Computed values

Formula	Space group	Case	experimental value	Theory	Remark	Result
VWSi4	Cmmm, no. 65	-	-	PET-OMAD-S (machine-learned potential)	-	lowest optical phonon frequency at Γ (imaginary shown as negative) 192.4 cm^-1
CsCl-type GaCo	-	-4.5% (001) biaxial strain	-	DFT-r2SCAN	doubtful: differences from other cells or methods may come from unequal k-meshes, smearings or other settings	lowest optical phonon frequency at Γ (imaginary shown as negative) 246.6 cm^-1
wurtzite BN	-	-	BN (cubic, F-43m): electronic permittivity 4.5 (300 K); BN (hexagonal layered (hBN), P63/mmc): size of the birefringence 0.9 (single crystal, at 250 nm, optically negative, imaging spectroscopic ellipsometry); BN (zincblende, F-43m): refractive index 2.1 (300 K)	DFT-PBEsol	-	lowest optical phonon frequency at Γ (imaginary shown as negative) 468.1 cm^-1; mean high-frequency relative permittivity 4.644; direction-averaged n(0) 2.155; Δn (ne − no) 0.037
hcp Ru	P63/mmc	+1.5% biaxial strain in the (10-10) plane	-	PET-OMAD-S (machine-learned potential)	-	lowest optical phonon frequency at Γ (imaginary shown as negative) 198.0 cm^-1
hcp Cu	P63/mmc	+2.4% biaxial strain in the (11-20) plane, other dimensions held	-	PET-OMat-S (machine-learned potential)	-	lowest optical phonon frequency at Γ (imaginary shown as negative) 84.23 cm^-1
Ru2ReSi	Fm-3m, no. 225	-	-	PET-OMat-S (machine-learned potential)	-	lowest optical phonon frequency at Γ (imaginary shown as negative) -87.75 cm^-1
GeTiO3	Amm2, no. 38	-	-	MACE-MPA-0 (machine-learned potential)	-	lowest optical phonon frequency at Γ (imaginary shown as negative) -204.4 cm^-1
WO2	P6_3/mmc, no. 194	-	-	rVV10	-	lowest optical phonon frequency at Γ (imaginary shown as negative) 23.27 cm^-1
rocksalt ScN	Fm-3m, no. 225	-3% (001) biaxial strain	-	DFT (LDA)	-	lowest optical phonon frequency at Γ (imaginary shown as negative) 228.0 cm^-1
SiGe	R-3m, no. 166	-	-	PBE+D3	-	lowest optical phonon frequency at Γ (imaginary shown as negative) 77.92 cm^-1
Ru6MoNb	P4/mmm, no. 123	-	-	PET-OMat-S (machine-learned potential)	-	lowest optical phonon frequency at Γ (imaginary shown as negative) 117.5 cm^-1
K2ClBr	R-3m	+2.25% biaxial strain in the (0001) plane	-	PET-OMat-S (machine-learned potential)	-	lowest optical phonon frequency at Γ (imaginary shown as negative) 75.07 cm^-1
PbHfMgSrO6	Pmm2, no. 25	-	-	SevenNet-0+D3(BJ) (machine-learned potential)	-	lowest optical phonon frequency at Γ (imaginary shown as negative) -103.3 cm^-1
Pd2SeTe	P-6m2, no. 187	-	-	DFT-PBE	-	lowest optical phonon frequency at Γ (imaginary shown as negative) 75.43 cm^-1
Zn3S2Te	I-4m2, no. 119	-1.5% (001) biaxial strain	-	DFT-PBE	-	lowest optical phonon frequency at Γ (imaginary shown as negative) 59.00 cm^-1
AlGdO3	P3m1, no. 156	-	-	PBE+D3(BJ)	-	lowest optical phonon frequency at Γ (imaginary shown as negative) 126.6 cm^-1
Hg2CdS3	P3m1, no. 156	-	-	SevenNet-0+D3(BJ) (machine-learned potential)	-	lowest optical phonon frequency at Γ (imaginary shown as negative) 17.92 cm^-1
GaAlAsSb	P3m1	+1.6% biaxial strain in the (0001) plane	-	DFT (LDA)	-	lowest optical phonon frequency at Γ (imaginary shown as negative) 51.22 cm^-1
chalcopyrite SnZnAs2	-	-	-	DFT-PBE	-	lowest optical phonon frequency at Γ (imaginary shown as negative) 62.71 cm^-1
PtSn3S8	R-3m, no. 166	+0.8% (0001) biaxial strain	-	vdW-DF	-	lowest optical phonon frequency at Γ (imaginary shown as negative) 65.56 cm^-1
TiCd2SiO6	Fm-3m, no. 225	-	-	MACE-MPA-0+D3(BJ) (machine-learned potential)	-	lowest optical phonon frequency at Γ (imaginary shown as negative) -240.3 cm^-1
BiAuSe4	P2/m, no. 10	-	-	SevenNet-l3i5 (machine-learned potential)	-	lowest optical phonon frequency at Γ (imaginary shown as negative) 21.74 cm^-1
SnCdPAs	R3m, no. 160	-	-	PBE+D3(BJ)	doubtful: differences from other cells or methods may come from unequal k-meshes, smearings or other settings	lowest optical phonon frequency at Γ (imaginary shown as negative) 45.29 cm^-1
NiO	P4_2/mmc, no. 131	uniaxially strained by +2% along [100], zero transverse strain	-	SevenNet-l3i5 (machine-learned potential)	-	lowest optical phonon frequency at Γ (imaginary shown as negative) 113.8 cm^-1